DFT results

CaMg2N2 (calcium magnesium nitride) in No. 164 | BLYP | volume: 13.6 Å³/atom
Ta6CN5 in No. 38 | PBEsol | volume: 11.3 Å³/atom
LuInNb2O8 in Cm | MACE-MPA-0 (machine-learned potential) | volume: 15.0 Å³/atom
Li (metallic lithium) in No. 229 | OFR2 | volume: 19.8 Å³/atom; vs expt.: volume 21.05 Å³/atom (20 K, diffraction)